NbTaC$_2$ (space group #187), (11$\bar{2}$0) surface plane, 6.0-Å-thick slab by SevenNet-0 (machine-learned potential) => surface energy per unit area 2.40 J m⁻²
PtSn$_2$S$_3$Se$_3$ (space group #8), two-dimensional (2D) nanosheet, number of layers: 1 by PBE => hole eff. mass (directional harmonic avg.) 0.403 m_e
I-AuBr by PBE+D3(BJ) => volume per atom 28.0 Å³ per atom [experimental value: volume 27.85 Å³/atom (diffraction)]
Al$_3$As$_2$Sb (space group #119) by r2SCAN => calculated band-gap energy 1.49 eV
Cs$_4$PBr (space group #166), neutral Cs vacancy (VCs) (next to 1 Br, 6 Cs and 3 P), 24-atom supercell, referenced to the pure elements by PET-OMat-S (machine-learned potential) => E$_f$ 0.78 eV
InGa2N3 (space group R3), Al substituting for In (site 2 of 2), 1 in 4 by PBE => substitution energy E$_{sub}$ -3.26 eV
Mo$_3$SeS$_5$, two-dimensional (2D) nanosheet by GLLB-SC => calculated band-gap energy 2.23 eV
PtNi (space group #187), (11$\bar{2}$0) surface plane, 8.2-Å-thick slab by vdW-DF-cx => net spin moment 0.56 Bohr magnetons per atom
cristobalite-type BPO$_4$, Hg-for-B substitution (HgB), 1 out of 8 by TPSS => calculated largest spacing between adjacent energy levels near the Fermi level 4.192 eV, calculated energy gap between occupied and unoccupied states 0.450 eV
α-quartz SiO$_2$ (space group #154), (0001) surface plane, 11.0-Å-thick slab by r2SCAN => conduction band minimum below the vacuum level 4.51 eV [experimental value: SiO2 (phase not stated): electron affinity 0.9 eV]
Sc3InN4 (space group R-3m), (11-20) surface, 6.4 Å film by WC => ionization potential 3.75 eV
Cu3Al (space group Pmmn), (100) surface, 8.5 Å film by PBE => DOS near E$_F$ (about ±0.2 eV) 0.376 states/eV per atom
monoclinic NaOH (space group P21/m), (010) surface, 8.4 Å film by HSE06@PBE => calculated direct band gap 4.289 eV
InAlP2 (space group P3m1), neutral Al vacancy, 36-atom cell by B3LYP (remark: doubtful) => M$_{tot}$ per cell 1 μ_B
β-Si$_3$N$_4$, (0001) surface plane, 7.3-Å-thick slab by PBEsol => mean distance to the closest neighbouring atom 1.680 Å, extent of the slab's atomic coordinates along the surface normal 6.391 Å, minimum interatomic distance 1.607 Å
MoW$_2$Si$_6$ (space group #12), (100) surface plane, 17.6-Å-thick slab by PBEsol => mean distance to the closest neighbouring atom 2.531 Å, extent of the slab's atomic coordinates along the surface normal 17.13 Å, minimum interatomic distance 2.357 Å